First-principles data

Calculations on Pb₃SSeTe [I4mm, no. 107] with r2SCAN yield a calculated Eg of 0.8 eV.
Calculations on Sr2Cu2Ag [Immm] with HSE06 yield a calculated Eg of 0.0 eV.
Calculations on chalcopyrite MgSiAs2 [I-42d] with r²SCAN+D3(BJ)-ATM yield a calculated Eg of 1.5 eV. When it is measured, the band gap is 1.83 eV.
With HSE06, we obtain for CsKPdH₂ [R3m, no. 160] a calculated Eg of 2.6 eV.
Calculations on MgBeGe₂As₄ [I4̄, no. 82] with PBEsol yield a calculated Eg of 0.5 eV.
Calculations on Rb₃AgMg₄Sb₄ [I4mm, no. 107] with HSE06 yield a calculated Eg of 0.4 eV.
With r²SCAN+D3(BJ)-ATM, we obtain for MgVGe [P4/nmm, no. 129] a calculated Eg of 0.0 eV.
Calculations on ScAu4 [I4/m] (+2.4% uniaxial strain along [110]) with r2SCAN yield a calculated Eg of 0.0 eV.
Calculations on cristobalite-type PNO [I2₁2₁2₁, no. 24] (ε_[100] = +0.8%, uniaxial) with r2SCAN yield a calculated Eg of 5.8 eV.
Calculations on W₂SiGe [Pmmm, no. 47] with PBEsol yield a calculated Eg of 0.0 eV.
With HSE06, we obtain for WFeCoSi [F-43m] (on the lattice of NbFeCoSi) a calculated Eg of 0.0 eV.
With HSE06, we obtain for V₂CGe [C2/m, no. 12] a calculated Eg of 0.0 eV. In the lab, V2CGe (MAX phase, P63/mmc) shows a band gap of 0 eV (a metal, no gap).
Calculations on BiSbIn₂S₆ [Pm, no. 6] with r2SCAN yield a calculated Eg of 1.3 eV.
With r2SCAN, we obtain for VAg₃ [Pm3̄m, no. 221] a calculated Eg of 0.0 eV.
With GW (G₀W₀@r²SCAN), we obtain for GaAl₂Sb₃ [I4̄m2, no. 119] (at 1.5 gigapascals) a calculated Eg of 1.6 eV.
With r²SCANh, we obtain for Cs2PdSe2 [Immm] (on the lattice of Cs2PdS2) a calculated Eg of 1.8 eV.